Simulation summary

Compound; Space group; Case; measured; Method; Result
BaNiC2; P41, #76; temperature: 300; -; r²SCAN+rVV10; lattice thermal conductivity along [001] at 300 K obtained by solving the BTE with r2SCAN force constants 3.51 W/m·K
In3Al5O12; Ia-3d, #230; temperature: 300; -; r²SCAN; lattice thermal conductivity along [001] at 300 K obtained by solving the BTE with r2SCAN force constants 3.38 W/m·K
cobaltite (cobalt arsenic sulfide); -; temperature: 300; -; r²SCAN+rVV10; lattice thermal conductivity along [001] at 300 K obtained by solving the BTE with r2SCAN force constants 34.83 W/m·K
Ag2ZnPtO4; P2/m, #10; temperature: 300, grain: 50; -; r²SCAN; "lattice thermal conductivity along [001] at 300 K obtained by solving the BTE with r2SCAN force constants 16.06 W/m·K; r2SCAN lattice thermal conductivity for 50 nm grains normalized to the bulk value at 300 K 49 %"
K2InGaSn4; Cc, #9; temperature: 300; -; r²SCAN+rVV10; lattice thermal conductivity along [001] at 300 K obtained by solving the BTE with r2SCAN force constants 1.20 W/m·K
AlBO3 (aluminium orthoborate); C2/m, #12; temperature: 300; -; r²SCAN; lattice thermal conductivity along [001] at 300 K obtained by solving the BTE with r2SCAN force constants 54.92 W/m·K
BaMg3Al2Si2O10F2; C2, #5; temperature: 300; -; r²SCAN; lattice thermal conductivity along [001] at 300 K obtained by solving the BTE with r2SCAN force constants 2.01 W/m·K
IrSiS; P21/c; temperature: 300; -; r²SCAN+rVV10; lattice thermal conductivity along [001] at 300 K obtained by solving the BTE with r2SCAN force constants 32.33 W/m·K
MgBe2O3; Cmc21, #36; temperature: 300; -; r²SCAN; lattice thermal conductivity along [001] at 300 K obtained by solving the BTE with r2SCAN force constants 39.46 W/m·K
Mg3HgCd2Sb12; C2, #5; temperature: 300; -; r²SCAN+rVV10; lattice thermal conductivity along [001] at 300 K obtained by solving the BTE with r2SCAN force constants 1.04 W/m·K
Na2AgBi; Cmcm, #63; temperature: 300; -; r²SCAN+rVV10; lattice thermal conductivity along [001] at 300 K obtained by solving the BTE with r2SCAN force constants 1.56 W/m·K
Tm2SnS5; Imm2; temperature: 300; -; r²SCAN; lattice thermal conductivity along [001] at 300 K obtained by solving the BTE with r2SCAN force constants 3.96 W/m·K
BiRhTe; P213, #198; temperature: 300; -; r²SCAN; lattice thermal conductivity along [001] at 300 K obtained by solving the BTE with r2SCAN force constants 9.63 W/m·K
Sc2O3 (scandium(III) oxide); R-3c, #167; temperature: 300; Sc2O3 (Ia-3): thermal conductivity = 16.5 W/(m K) (295 K); r²SCAN; lattice thermal conductivity along [001] at 300 K obtained by solving the BTE with r2SCAN force constants 15.68 W/m·K
CuIn5Te8; I-4m2, #119; temperature: 300; -; r²SCAN+rVV10; lattice thermal conductivity along [001] at 300 K obtained by solving the BTE with r2SCAN force constants 3.01 W/m·K
PtSnO4; I4/m, #87; temperature: 300; -; r²SCAN; lattice thermal conductivity along [001] at 300 K obtained by solving the BTE with r2SCAN force constants 58.01 W/m·K